{"compound": "K2BaSi4", "space_group": "Ima2", "method": "PBE", "atomic volume [A^3/atom]": 31}
{"compound": "ordered Zr1.5Ti1.5InC", "space_group": "P-4m2", "system": "+2.25% isotropic strain within the (001) plane", "method": "MACE-MPA-0 (machine-learned potential)", "atomic volume [A^3/atom]": 18}
{"compound": "cubic gallium phosphide", "expt.": "volume 20.24 Å³/atom (diffraction)", "method": "PET-OMat-S (machine-learned potential)", "atomic volume [A^3/atom]": 21}
{"compound": "MoRu", "space_group": "P-6m2", "system": "+2.4% isotropic strain within the (0001) plane", "method": "PBEsol", "atomic volume [A^3/atom]": 15}
{"compound": "Pt2As", "space_group": "P4/nmm", "method": "PBE", "atomic volume [A^3/atom]": 17}
{"compound": "ordered W0.75Mo0.25Se2", "space_group": "P-6m2", "system": "-2% isotropic strain within the (0001) plane", "method": "PBE+D3(BJ)", "atomic volume [A^3/atom]": 19}
{"compound": "ordered In0.5Ga1.5O3", "space_group": "Cm", "system": "under 3 GPa", "method": "MACE-MPA-0 (machine-learned potential)", "atomic volume [A^3/atom]": 11}
{"compound": "Si2CGe", "space_group": "P3m1", "system": "+0.5% isotropic strain within the (0001) plane", "method": "PBEsol", "atomic volume [A^3/atom]": 15}
{"compound": "titanium tetrachloride (TiCl4)", "space_group": "P2/c", "system": "-1.6% isotropic strain within the (001) plane", "expt.": "unstrained TiCl4 (P21/c): volume 29.62 Å³/atom (150 K, diffraction)", "method": "PET-MAD-S 1.6+D3(BJ) (machine-learned potential)", "atomic volume [A^3/atom]": 24}
{"compound": "CdPtF6", "space_group": "R-3m", "expt.": "CdPtF6 (R-3): volume 13.82 Å³/atom (diffraction)", "method": "SevenNet-0 (machine-learned potential)", "atomic volume [A^3/atom]": 17}
{"compound": "ordered Zr0.5Ti0.5N", "space_group": "P4/mmm", "method": "PBE", "atomic volume [A^3/atom]": 11}
{"compound": "NaLuO2", "space_group": "I41/amd", "method": "optB88-vdW", "atomic volume [A^3/atom]": 13}
{"compound": "B2 YZn", "expt.": "volume 22.90 Å³/atom (diffraction)", "method": "PET-MAD-S 1.6 (machine-learned potential)", "atomic volume [A^3/atom]": 23}
{"compound": "Ag3Al", "space_group": "Pmmn", "method": "PBEsol", "atomic volume [A^3/atom]": 16}
{"compound": "GeBi2Se2Te2", "space_group": "Imm2", "method": "PBEsol", "atomic volume [A^3/atom]": 30}
{"compound": "Ni5Pd3", "space_group": "I4/mmm", "method": "EAM (force field)", "atomic volume [A^3/atom]": 13}
{"compound": "PtNiSi", "space_group": "F-43m", "system": "+1.5% isotropic strain within the (110) plane", "method": "PBEsol", "atomic volume [A^3/atom]": 14}
{"compound": "gamma-Zn3P2O8", "system": "uniaxial strain ε = +1% along [010]", "expt.": "unstrained Zn3P2O8 (C2/c): volume 12.80 Å³/atom (diffraction)", "method": "PBEsol", "atomic volume [A^3/atom]": 12}
{"compound": "Bi2VAsO8", "space_group": "I-4", "method": "PBE", "atomic volume [A^3/atom]": 13}
{"compound": "hexagonal yttrium orthoferrite", "space_group": "P6_3/mmc", "system": "+1.5% isotropic strain within the (0001) plane", "expt.": "unstrained YFeO3 (Pnma): volume 11.19 Å³/atom (diffraction)", "method": "MACE-MPA-0 (machine-learned potential)", "remark": "not the ground state", "atomic volume [A^3/atom]": 13}
{"compound": "AuGaSSe", "space_group": "I2_12_12_1", "method": "PBE", "atomic volume [A^3/atom]": 24}
{"compound": "Hf5SiN8", "space_group": "R-3m", "method": "PBEsol", "atomic volume [A^3/atom]": 12}
{"compound": "α-tantalum", "expt.": "volume 18.06 Å³/atom (diffraction)", "method": "PBEsol", "atomic volume [A^3/atom]": 18}
{"compound": "ZnCoGaO4", "space_group": "Imma", "method": "PBE+U", "atomic volume [A^3/atom]": 10}